Simulation summary

Calculations on rhombohedral vanadium disulfide (VS2) [R-3m, no. 166] with rVV10 (remark: without LO-TO splitting) yield an ω_max(Γ) of 402 cm-1. Experiment gives VS2 (P-3m1) a highest zone-centre phonon of 390 cm⁻¹ (powder, 5 K, far-infrared absorption in a CsI pellet). Calculations on rhombohedral CdInPS [R3m, no. 160] with r2SCAN meta-GGA yield an incompressibility of 65 GPa. Calculations on tetragonal Y3Ir2Cu intermetallic [P4/mmm, no. 123] with GGA-PBEsol yield a volume per atom of 19.7 A^3/atom. Calculations on AlB2N3 [Imm2] with PET-OMAD-S (machine-learned potential) (remark: without LO-TO splitting) yield an ω_max(Γ) of 945 cm-1. Calculations on W2CuCS2 [P3m1] with PET-OMAD-S (machine-learned potential) (remark: doubtful: the cell is unstable against strain in DFT) yield a single-crystal elastic constant C44 of 58.53 GPa and a Poisson's ratio (Voigt–Reuss–Hill average) of 0.410. Calculations on MgVO3 [Cmcm] (-3% uniaxial strain along [001], other dimensions held) with PET-OMat-S+D3(BJ) (machine-learned potential) yield a strain energy Es of 9.611 meV/atom and a uniaxial stress (+ tensile, − compressive) of -7.346 GPa. Calculations on monoclinic AgAl intermetallic [Pm, no. 6] with r2SCAN meta-GGA yield a resistivity ρ at 300 K of 12.0 μΩ-cm. Calculations on In3Ga2AlAs6 [Pmm2] with GGA-PBEsol yield a Debye temperature from elastic wave velocities of 281.6 K.